DFT results

Ga1 N1 (10-10) surface, t_film = 8.4 Å by revPBE+D3(BJ) => conduction band minimum below the vacuum level 3.95 eV; vs measured: electron affinity = 4.06 eV ((10-10) face, scanning tunnelling spectroscopy in vacuum)
Al4 Ga1 P3 Sb2 (11-20) surface [R3m, #160], t_film = 8.1 Å by HSE => conduction band minimum below the vacuum level 4.04 eV